First-principles data

Formula	Symmetry	lab value	Method	Remark	Maximum zone-center phonon frequency (no LO-TO splitting) [cm⁻¹]
pyrite-type CdS2	Pa-3	-	r2SCAN meta-GGA	without LO-TO splitting	498
monoclinic CoCr$_{2}$Se$_{4}$	C2/m	-	r2SCAN meta-GGA	without LO-TO splitting	288
CsCu3S2	P-3m1	-	r²SCAN+rVV10	without LO-TO splitting	435
Ru2VGa	Fm-3m	-	r2SCAN meta-GGA	without LO-TO splitting	252
hexagonal K$_{3}$GdSi$_{2}$O$_{7}$	P6$_{3}$/mcm	-	r2SCAN meta-GGA	without LO-TO splitting	1055
triclinic Ni$_{6}$O$_{7}$	P$\bar{1}$	-	r²SCAN+U	without LO-TO splitting	577
CsMnCr(CN)6	F-43m	-	r2SCAN meta-GGA	has imaginary modes; without LO-TO splitting	2202
Sr4OCl6	P63mc	-	r²SCAN+rVV10	without LO-TO splitting	393
monoclinic ZnVO$_{3}$F	P2$_{1}$/m	-	r2SCAN meta-GGA	without LO-TO splitting	1004
cubic Na$_{2}$WO$_{4}$	Fd$\bar{3}$m	highest zone-centre phonon 925 cm⁻¹ (cubic spinel, powder, 300 K, Raman spectroscopy)	r2SCAN meta-GGA	without LO-TO splitting	942
orthorhombic W$_{11}$MoO$_{36}$	Pmmm	-	r2SCAN meta-GGA	has imaginary modes; without LO-TO splitting	987
monoclinic KEu$_{2}$I$_{5}$	P2$_{1}$/c	-	r²SCAN+rVV10	without LO-TO splitting	119
KLaGeS4	P21	-	r²SCAN+rVV10	without LO-TO splitting	420
UNd2S5	Pnma	-	r²SCAN+U	without LO-TO splitting	335
tetragonal Ba$_{2}$Ca$_{2}$BiPO	I4mm	-	r²SCAN+rVV10	without LO-TO splitting	308
Ba3SrMg4F16	Cm	-	r2SCAN meta-GGA	without LO-TO splitting	547